When AlZn$_5$La$_2$ (#63) is calculated with r²SCAN, the volume per atom is 21.0 Å³ per atom.

When LuAP perovskite is calculated with r²SCAN, the volume per atom is 9.9 Å³ per atom.

We ran r²SCAN on AlZn$_2$Ti (#123) and found that its volume per atom is 14.8 Å³ per atom.

When Ir$_3$Rb$_2$O$_8$ (#12) is calculated with r²SCAN, the volume per atom is 16.1 Å³ per atom.

When Cd$_5$TeSe$_4$ (#82) is calculated with r²SCAN+rVV10, the volume per atom is 29.6 Å³ per atom.

When BeGeN$_2$ (#29) is calculated with r²SCAN, the volume per atom is 9.3 Å³ per atom.

When CuGa5Se8 (C2) is calculated with r²SCAN+rVV10, the volume per atom is 23.5 Å³ per atom.

When AlGa$_2$N$_3$ (#44) is calculated with PBEsol, the volume per atom is 11.1 Å³ per atom.

When alpha-lithium aluminum hexahydride is calculated with HSE06, the volume per atom is 8.6 Å³ per atom. In experiments on it, the volume is 8.94 Å³/atom (diffraction).

We ran r²SCAN on Mg$_{15}$CaB$_{144}$N$_{16}$ (#160) and found that its volume per atom is 7.9 Å³ per atom.

We ran r²SCAN on Hg$_3$Ca (#194) and found that its volume per atom is 24.6 Å³ per atom.

When Sn$_5$S$_6$ (#12) is calculated with HSE06+D3, the volume per atom is 23.4 Å³ per atom.

We ran r²SCAN on In$_4$GeS$_4$ (#205) and found that its volume per atom is 25.9 Å³ per atom. Experimentally, In4GeS4 (Pa-3) has a volume of 24.75 Å³/atom (diffraction).

We ran r²SCAN on Al$_3$V$_{12}$C$_8$ (#193) and found that its volume per atom is 10.8 Å³ per atom.

We ran r²SCAN on LaNiIn4 (Cmcm) and found that its volume per atom is 23.0 Å³ per atom. Experimentally, it has a volume of 22.78 Å³/atom (diffraction).

We ran r²SCAN on GaSiO$_3$ (#1) and found that its volume per atom is 14.9 Å³ per atom.

When Al$_7$InGd$_8$O$_{24}$ (#2) is calculated with r²SCAN, the volume per atom is 10.8 Å³ per atom.

We ran r²SCAN+rVV10 on Hg3BeTe4 (P-43m) and found that its volume per atom is 31.3 Å³ per atom.

When U8Ge23 (P4/mmm) (no spin) is calculated with r²SCAN, the volume per atom is 18.8 Å³ per atom.

We ran r²SCAN+rVV10 on AgAlTeS (Cc) and found that its volume per atom is 25.2 Å³ per atom.

We ran r²SCAN on ZrMnGe (Pnma) and found that its volume per atom is 17.1 Å³ per atom.

When BaSr3O4 (Pm-3m) is calculated with HSE06, the volume per atom is 18.2 Å³ per atom.

We ran r²SCAN on IrLaSiN (#129) and found that its volume per atom is 16.6 Å³ per atom.

When ZnLaPO (#129) is calculated with HSE06, the volume per atom is 18.2 Å³ per atom.